Computed values

We ran r²SCAN+rVV10 on PtO2 [R-3m] and found that its B_0 is 95 GPa. Measurements on PtO2 (Pa-3) find a bulk modulus of 314 GPa.
We ran DFT-r2SCAN on AlInCu4 [F-43m, No. 216] and found that its B_0 is 132 GPa.
We ran DFT-r2SCAN on Ba2SiS8O28 [P2_1/c, No. 14] and found that its B_0 is 19 GPa.
We ran DFT-r2SCAN on Ni12Mn3Ta [P4/mmm, No. 123] and found that its B_0 is 196 GPa.
When In3AuY3Ge2 [P-62m, No. 189] is calculated with DFT-r2SCAN, the B_0 is 78 GPa.
We ran r²SCAN+rVV10 on Ga2Te5 [C2/m, No. 12] and found that its B_0 is 21 GPa.
When La2PtAu2 [C2/m] is calculated with DFT-r2SCAN, the B_0 is 66 GPa.
When C12H12Br2CdN2 [C2/c, No. 15] is calculated with r²SCAN+rVV10, the B_0 is 17 GPa.
When V2MnTe6 [C2/m, No. 12] is calculated with r²SCAN+rVV10, the B_0 is 35 GPa.
We ran DFT-r2SCAN on V2SrO6 [P-31m, No. 162] and found that its B_0 is 110 GPa.
We ran DFT-r2SCAN on In6Ag4Sr [P-6m2, No. 187] and found that its B_0 is 59 GPa.
We ran DFT-r2SCAN on Ag2CaTeSe4 [Imma, No. 74] and found that its B_0 is 57 GPa.
When CuCoHf2 [P4/mmm, No. 123] is calculated with DFT-r2SCAN, the B_0 is 142 GPa.
We ran r²SCAN+rVV10 on Au3ScBa2Sb4 [P-4m2, No. 115] and found that its B_0 is 65 GPa.
When BaLa3Ag4 [P4/mmm] is calculated with DFT-r2SCAN, the B_0 is 46 GPa.
We ran DFT-r2SCAN on Ag3Fe(CN)6 [P-31m] and found that its B_0 is 24 GPa.
We ran DFT-r2SCAN on Mn16SiC4 [C2/m, No. 12] and found that its B_0 is 109 GPa.
When SrAlSi2 [P-3m1] is calculated with DFT-r2SCAN, the B_0 is 60 GPa.
We ran DFT-r2SCAN on LaBiO3 [R-3] and found that its B_0 is 54 GPa.
When AgIn4AlSe8 [P-42m] is calculated with r²SCAN+rVV10, the B_0 is 34 GPa.
When Pd2RbTe3 [R-3m, No. 166] is calculated with r²SCAN+rVV10, the B_0 is 26 GPa.
We ran r²SCAN+U+rVV10 on Mo2Cs3Br9 [P6_3/mmc, No. 194] and found that its B_0 is 15 GPa.
We ran DFT-r2SCAN on PtS2 [Fd-3m, No. 227] and found that its B_0 is 60 GPa.
When Zn6RuSr2 [P-3m1, No. 164] is calculated with DFT-r2SCAN, the B_0 is 49 GPa.